Computed values

Q: What does SCAN give for KScZr₂O₆ (space group Amm2, No. 38)?
A: The average volume per atom is 14.0 Å³/atom.

Task: estimate the DFT-PBE result for Rb₂Sr₈Si₃S₅ (space group Fmm2, No. 42).
Answer: average volume per atom 32.0 Å³/atom

Task: estimate the RPBE result for ordered In₀.₇₅Al₀.₂₅N (space group Cm, No. 8) (+1.5% biaxial strain in the (001) plane).
Answer: average volume per atom 15.3 Å³/atom

Q: What does PET-OMat-S (machine-learned potential) give for CoPdSi₂ (space group P2₁, No. 4) (+1.6% biaxial strain in the (001) plane)?
A: The average volume per atom is 12.7 Å³/atom.

Task: estimate the SevenNet-l3i5 (machine-learned potential) result for Ta₄GeAlC₂ (space group P6̄m2, No. 187).
Answer: average volume per atom 14.5 Å³/atom

Q: What does DFT-PBE give for K₅LiSe₃ (space group P6̄2m, No. 189) (at 3 GPa)?
A: The average volume per atom is 30.2 Å³/atom.

Q: What does DFT-PBE give for wurtzite aluminium nitride (+1.6% uniaxial strain along [11-20])?
A: The average volume per atom is 10.8 Å³/atom.
When unstrained AlN (P63mc) is measured, the volume is 10.43 Å³/atom (diffraction).

Task: estimate the DFT-PBE result for 2H delafossite copper(I) gallium oxide (-0.8% biaxial strain in the (0001) plane).
Answer: average volume per atom 11.3 Å³/atom
Measurements on unstrained CuGaO2 (R-3m) find a volume of 11.32 Å³/atom (diffraction).

Task: estimate the PET-OMat-S (machine-learned potential) result for Y₃Hf₃CoHg₂ (space group Amm2, No. 38).
Answer: average volume per atom 23.7 Å³/atom

Q: What does rVV10 give for NbWS4 (space group P-6m2)?
A: The average volume per atom is 19.3 Å³/atom.

Q: What does DFT (r2SCAN) give for ZrCo₆Ge₃Si₃ (space group P6̄m2, No. 187)?
A: The average volume per atom is 12.4 Å³/atom.

Q: What does vdW-DF-C09 give for luzonite Al₀.₂₅Ga₀.₇₅As?
A: The average volume per atom is 23.4 Å³/atom.

Q: What does DFT-PBE give for CaNbAsO₆ (space group P312, No. 149)?
A: The average volume per atom is 12.9 Å³/atom.

Task: estimate the DFT-PBEsol result for hexagonal cadmium monosulfide (+3% uniaxial strain along [11-20]).
Answer: average volume per atom 24.8 Å³/atom
As measured, unstrained CdS (P63mc) has a volume of 25.12 Å³/atom (diffraction).

Task: estimate the PET-OMat-S (machine-learned potential) result for BiLaO₃ (space group R3c, No. 161).
Answer: average volume per atom 17.5 Å³/atom

Task: estimate the PET-MAD-S 1.6 (machine-learned potential) result for matlockite-type BaFCl.
Answer: average volume per atom 23.5 Å³/atom
Experiment gives it a volume of 23.25 Å³/atom (diffraction).